Calculated properties

ordered CoSe₀.₇₅S₁.₂₅ (R3, No. 146) / r2SCAN+rVV10 / density 5.85 g/cm³ / energy above competing phases 22 meV/atom / cohesive energy 4.05 eV/atom / states at Fermi level 0.28 per eV per atom
RbLuHfO4 (P2/c) / DFT-HSE06 / net moment 0.00 μB per atom
Tl2PbHfS4 (C2/c) / DFT-HSE06 / computed band gap 1.36 eV
Nowotny–Juza lithium zinc nitride / G0W0@r2SCAN, before the exciton / computed band gap by G0W0, before the exciton 2.00 eV
Hg₂SnSe₄ (I4̄, No. 82) / DFT-r2SCAN / volume 29.0 Å³ per atom [measured: volume = 27.55 Å³/atom (diffraction)]
CoCr5S8 (I-4m2), transition: Curie / r2SCAN fit to orders / mean-field Curie temperature by the fit to orders 483 K / magnon bandwidth by the fit to orders 123 meV / spin-wave stiffness by the fit to orders 259 meV Å²
Dion–Jacobson layered perovskite rubidium calcium tantalate / DFT-r2SCAN / bulk modulus 103 GPa
CoF3 (C2/c) / r2SCAN+U / density 4.01 g/cm³ [measured: CoF3 (R-3c): density = 3.89 g/cm³ (293 K)]
TaOsIrBe (F-43m) / DFT-r2SCAN / density 17.08 g/cm³ / cohesive energy 7.26 eV/atom / states at Fermi level 0.01 per eV per atom
lead hexafluorozirconate (Cmcm, No. 63) / DFT-PBE / density 3.28 g/cm³ / energy above competing phases 29 meV/atom / cohesive energy 5.24 eV/atom [measured: PbZrF6 (Cmme): density = 5.9 g/cm³]
lithium niobite (LiNbO₂), (112̄0) surface, against: water / HSE06, with the vacuum from r2SCAN / ionisation energy by HSE06 3.53 eV / electron affinity by HSE06 1.11 eV
Fe2WO6 (I4122) / DFT-PBE / largest atomic moment 3.04 μB / magnetisation 0.00 T / lead of parallel spins over the best other order -477 meV per magnetic atom
Cs₂NaGaI₆ (Fm3̄m, No. 225) / DFT-HSE06 / computed least direct gap 1.08 eV
chromium monosulfide (R3̄, No. 148) / r2SCAN+rVV10 / energy of formation -0.77 eV per atom [measured: CrS (monoclinic, C2/c): formation enthalpy = -155.6 kJ/mol (298 K)]
Sr₃MnNb₂O₉ (P3̄m1, No. 164) / r2SCAN+U / lesser of the donor's d share of the valence edge and the acceptor's d share of the conduction edge 59 %
Mn₂TiO₆ (P4₂/mnm, No. 136) / DFT-r2SCAN / net moment 0.00 μB per atom